First-principles data

compound & space group & case & functional & remark & result & expt. \\
\hline
monoclinic Cd3 Pb4 Se8 Sn1 & Pm, no. 6 & - & TM & - & calculated widest gap near the Fermi level 0.401 eV; calculated gap between filled and empty levels 0.401 eV & - \\
CuAlTe2 & I-42d & - & PBEsol & - & calculated widest gap near the Fermi level 1.145 eV; calculated gap between filled and empty levels 1.145 eV & band gap 2.06 eV (approximate) \\
chalcopyrite cadmium tin diphosphide & - & cobalt dopant on a tin site (CoSn), 1 of 8 replaced & HSE06 & - & calculated widest gap near the Fermi level 0.585 eV; calculated gap between filled and empty levels 0.000 eV; net spin moment of the cell 1 μB; largest spin moment on one atom 1.690 μB & undoped CdSnP2 (chalcopyrite, I-42d): band gap 1.17 eV (direct, lowest interband transition A) \\
tetragonal In2 N4 Sc1 Y1 & P4mm, no. 99 & mercury dopant on an indium site (HgIn) (site 1 of 2), 1 of 8 replaced & DD-RSH-CAM & doubtful: a hybrid seldom loses a moment, so this one has probably kept a false state from its start & calculated widest gap near the Fermi level 0.900 eV; calculated gap between filled and empty levels 0.000 eV; net spin moment of the cell 0.000 μB; largest spin moment on one atom 0.000 μB & - \\
monoclinic Al1 Li5 S4 & P2_1/m, no. 11 & neutral sulfur vacancy defect (VS) (site 2 of 3), supercell of 40 atoms & HSE06 & - & calculated widest gap near the Fermi level 3.163 eV; calculated gap between filled and empty levels 3.163 eV & - \\
LaAlTa2O8 & Cm & - & optB86b-vdW & - & calculated widest gap near the Fermi level 3.416 eV; calculated gap between filled and empty levels 3.416 eV & - \\
β-copper(I) gallium oxide & - & - & HISS & - & calculated widest gap near the Fermi level 2.150 eV; calculated gap between filled and empty levels 2.150 eV & band gap 1.47 eV (powder, diffuse reflectance absorption edge) \\
Li2MnBr4 & Cmmm & - & LDA & - & calculated widest gap near the Fermi level 1.555 eV; calculated gap between filled and empty levels 1.555 eV & - \\
monoclinic ordered Mg0.25Cd0.375Zn0.375O & Pm, no. 6 & neutral oxygen vacancy defect (VO) (site 2 of 8), supercell of 32 atoms & HSE06 & - & calculated widest gap near the Fermi level 1.266 eV; calculated gap between filled and empty levels 1.266 eV & - \\
2H-WS2 & P63/mmc & Se substituting for S, 1 in 16 & r2SCAN+rVV10 & - & calculated widest gap near the Fermi level 1.111 eV; calculated gap between filled and empty levels 1.111 eV & undoped WS2 (P63/mmc): band gap 1.3 eV (approximate) \\
orthorhombic Ba5 Bi3 O1 & Fmmm, no. 69 & neutral bismuth vacancy defect (VBi) (site 3 of 3), supercell of 36 atoms & r2SCAN+D3(BJ) & - & calculated widest gap near the Fermi level 0.457 eV & - \\
Ag2In2SiSe6 & Cc & neutral Se vacancy (site 4 of 6), 44-atom cell & HSE06 & - & calculated widest gap near the Fermi level 1.672 eV; calculated gap between filled and empty levels 1.672 eV & undoped Ag2In2SiSe6 (Cc): optical gap 1.68 eV (single crystal, 300 K) \\
cubic indium(III) phosphide & F-43m, no. 216 & iridium dopant on an indium site (IrIn), 1 of 16 replaced & HSE06 & - & calculated widest gap near the Fermi level 0.281 eV; calculated gap between filled and empty levels 0.000 eV; largest spin moment on one atom 0.879 μB & undoped InP (F-43m): band gap 1.35 eV (300 K) \\
tetragonal Pb3 S2 Se1 & P4/mmm, no. 123 & neutral selenium vacancy defect (VSe), supercell of 24 atoms & HSE06 & - & calculated widest gap near the Fermi level 0.332 eV; calculated gap between filled and empty levels 0.332 eV & - \\
MgMn2O8 & - & Re substituting for Mn in a sheet, 1 in 6 & HISS & - & calculated widest gap near the Fermi level 3.647 eV; calculated gap between filled and empty levels 3.647 eV & - \\
CaMg2MnSe4 & Fmmm & - & r2SCAN & - & calculated widest gap near the Fermi level 1.777 eV; calculated gap between filled and empty levels 1.777 eV & - \\
monoclinic Au1 Cl2 I1 Rb4 & P2/m, no. 10 & neutral iodine vacancy defect (VI), supercell of 32 atoms & HSE06 & - & calculated widest gap near the Fermi level 2.881 eV; calculated gap between filled and empty levels 0.563 eV; net spin moment of the cell 1 μB; largest spin moment on one atom 0.009 μB & - \\
Ga7N2P3As2 & P1 & - & PBEsol0 & - & calculated widest gap near the Fermi level 1.320 eV; calculated gap between filled and empty levels 1.320 eV & - \\
monoclinic ordered Sc0.25In0.5Al0.25N & P2/m, no. 10 & arsenic dopant on a nitrogen site (AsN) (next to 2 Al, 3 In and 1 Sc), 1 of 16 replaced & HSE06 & - & calculated widest gap near the Fermi level 1.785 eV; calculated gap between filled and empty levels 1.785 eV & - \\
tetragonal germanium(IV) selenide (GeSe2) & I-42d, no. 122 & - & r2SCANh & - & calculated widest gap near the Fermi level 2.561 eV; calculated gap between filled and empty levels 2.561 eV & GeSe2 (amorphous): optical gap 2.2 eV (optical absorption) \\
antiferrodistortive strontium titanium oxide & - & iridium dopant on a titanium site (IrTi), 1 of 8 replaced & LDA & - & calculated widest gap near the Fermi level 0.954 eV; calculated gap between filled and empty levels 0.000 eV & undoped SrTiO3 (perovskite, I4/mcm): band gap 3.22 eV (single crystal, 8 K, photoluminescence) \\
hexagonal Ba1 Mo6 Te6 & P-6, no. 174 & antimony dopant on a molybdenum site (SbMo) (site 1 of 2), 1 of 12 replaced & HSE06 & doubtful: a hybrid seldom loses a moment, so this one has probably kept a false state from its start & calculated widest gap near the Fermi level 0.324 eV; calculated gap between filled and empty levels 0.000 eV; net spin moment of the cell 0.000 μB; largest spin moment on one atom 0.003 μB & - \\
Hf2MoO6 & P-1 & V substituting for Mo, 1 in 4 & PBEsol & - & calculated widest gap near the Fermi level 1.478 eV; calculated gap between filled and empty levels 0.000 eV & - \\
trigonal ordered Cd0.5Hg0.5Se0.5Te0.5 & P3m1, no. 156 & phosphorus dopant on a selenium site (PSe) (site 1 of 3), 1 of 9 replaced & HSE06 & - & calculated widest gap near the Fermi level 0.280 eV; calculated gap between filled and empty levels 0.000 eV & - \\